{"compound": "Cu3AsS4", "space_group": "P-43m, cubic", "system": "under biaxial strain of -1% in the (111) plane", "lab value": "unstrained Cu3AsS4 (enargite, Pmn21): band gap = 1.28 eV", "method": "HSE06", "computed E_gap [eV]": 0.0}
{"compound": "tritin tetraoxide", "space_group": "P21/c, monoclinic", "system": "uniaxial strain ε = -1.5% along [001]", "method": "HSE06", "computed minimum vertical band gap [eV]": 2.767}
{"compound": "aluminum orthoarsenate", "space_group": "C2221, orthorhombic", "system": "under biaxial strain of -1% in the (001) plane", "lab value": "unstrained AlAsO4 (P3121): volume = 13.61 Å³/atom (173 K, diffraction)", "method": "HSE06", "average volume per atom [Å³/atom]": 16}
{"compound": "NiAu2", "space_group": "Cmcm", "method": "LDA", "reflectivity at 589 nm [%]": 62.06, "n(589 nm)": 2.513, "589 nm extinction coefficient": 3.762, "n(193 nm)": 1.392, "193 nm extinction coefficient": 1.692}
{"compound": "Zr2Mo2C3N", "space_group": "R-3m", "method": "PBEsol", "heat of formation [eV atom⁻¹]": -0.5}
{"compound": "TaV2Mo2Si10", "space_group": "I4/mmm, tetragonal", "method": "MACE-MPA-0 (machine-learned potential)", "average volume per atom [Å³/atom]": 13}
{"compound": "Na3LuCl6", "space_group": "R3", "method": "LDA (VWN)", "computed E_gap [eV]": 5.0}
{"compound": "Fe2CoPt3", "space_group": "Cmmm, orthorhombic", "method": "PET-OMat-S (machine-learned potential)", "heat of formation [eV atom⁻¹]": -0.2}
{"compound": "Sn2GeSe6", "space_group": "R-3, rhombohedral", "method": "LDA", "computed minimum vertical band gap [eV]": 0.435}
{"compound": "Cu9In2Ge", "space_group": "P4/mmm, tetragonal", "system": "under biaxial strain of +1% in the (110) plane", "method": "r2SCAN", "density of states within about 0.4 eV of the Fermi energy [states/eV per atom]": 0.295, "strain energy per atom [meV atom⁻¹]": 1.844, "⟨σ_∥⟩ (tension positive) [GPa]": 2.188}
{"compound": "ordered Cs2AuP0.5Sb0.5", "space_group": "Amm2, orthorhombic", "method": "r2SCAN", "computed E_gap [eV]": 1.2}
{"compound": "SrCu2O3", "space_group": "Cmmm, orthorhombic", "system": "uniaxial ε_[001] = +3%, ε_⊥ = 0", "method": "PBEsol", "density of states within about 0.2 eV of the Fermi energy [states/eV per atom]": 0.313, "strain energy per atom [meV atom⁻¹]": 3.196, "σ (uniaxial, tension positive) [GPa]": 2.929}
{"compound": "BaScTe2F", "space_group": "P4/mmm, tetragonal", "method": "PBEsol", "lowest ω_opt(Γ) (< 0 if imaginary) [cm-1]": 44.02}
{"compound": "PbGe3C2", "space_group": "P3m1, trigonal", "method": "HSE06", "density of states within about 0.2 eV of the Fermi energy [states/eV per atom]": 0.097}
{"compound": "ZrTi2S", "space_group": "Cmcm", "method": "BEEF-vdW", "average volume per atom [Å³/atom]": 16}
{"compound": "NaLi2MoO4", "space_group": "P-421m, tetragonal", "method": "r2SCAN", "average volume per atom [Å³/atom]": 9}
{"compound": "LuTa3O9", "space_group": "Pnma, orthorhombic", "method": "r2SCAN", "average volume per atom [Å³/atom]": 11}
{"compound": "Al4AsSb3", "space_group": "I-42m", "method": "vdW-DF-C09", "computed E_gap [eV]": 1.1}
{"compound": "TiNiSi3", "space_group": "Cmmm, orthorhombic", "method": "PET-OMat-S (machine-learned potential)", "average volume per atom [Å³/atom]": 14}
{"compound": "orthorhombic AgCNS", "space_group": "Pnnm, orthorhombic", "lab value": "AgCNS (C2/c): band gap = 3.4 eV (powder, nanostructure, diffuse reflectance)", "method": "HSE06", "computed E_gap [eV]": 3.6}
{"compound": "SO2Cl2", "space_group": "Fdd2", "method": "rev-vdW-DF2", "remark": "doubtful: it relaxed to a cell whose proportions differ from the given one's by over 8%", "computed E_gap [eV]": 3.6}
{"compound": "CoAgBi6", "space_group": "R-3, rhombohedral", "method": "HSE06", "remark": "without LO-TO splitting", "ω_max(Γ) [cm-1]": 193}
{"compound": "alpha-carbon monoxide", "system": "uniaxial strain ε = -3.6% along [001]", "lab value": "CO (P213): refractive index = 1.3 (film, at 632.8 nm, 20 K, laser interferometry)", "method": "rev-vdW-DF2", "onset energy of strong light absorption (abs. coeff. 10/μm) [eV]": 5.785, "reflectivity at 589 nm [%]": 3.375, "n(589 nm)": 1.450, "589 nm extinction coefficient": 0.000, "n(193 nm)": 1.610, "193 nm extinction coefficient": 0.335}
{"compound": "C7H8O2Te", "space_group": "P-1", "system": "at 4 GPa", "method": "HSE06+D3(BJ)", "electron band mass [m_e]": 1.42}
{"compound": "SiC", "space_group": "P3m1", "lab value": "SiC (cubic, F-43m): smallest direct gap = 6.0 eV (300 K)", "method": "r2SCAN50", "computed minimum vertical band gap [eV]": 6.628}
{"compound": "PdCu2Zn2", "space_group": "R-3m", "method": "optB88-vdW", "heat of formation [eV atom⁻¹]": -0.2}
{"compound": "Zr2Co2Li", "space_group": "Immm", "system": "-3% uniaxial strain along [010], other dimensions held", "method": "r2SCAN", "strain energy per atom [meV atom⁻¹]": 8.834, "σ (uniaxial, tension positive) [GPa]": -6.089}
{"compound": "LuAu2O4", "space_group": "I41/a, tetragonal", "method": "PBEsol", "average volume per atom [Å³/atom]": 12}
{"compound": "Co2Pt2PdNi", "space_group": "P4mm, tetragonal", "method": "PBEsol", "heat of formation [eV atom⁻¹]": 0.0}
{"compound": "C9H6CrO3", "space_group": "P21/m", "method": "LDA", "computed minimum vertical band gap [eV]": 3.232}
{"compound": "PtBi", "space_group": "P63/mmc", "system": "on the lattice of PtSb", "method": "AM05", "density of states within about 0.2 eV of the Fermi energy [states/eV per atom]": 0.435}
{"compound": "Ru2V2CN3", "space_group": "Cmmm", "system": "on the lattice of Ti2V2CN3", "method": "PBEsol+DMFT", "largest persistent d-electron local moment in the paramagnet [μB]": 0.154, "largest instantaneous d-shell magnetic moment [μB]": 1.645, "m*/m_band": 1.230}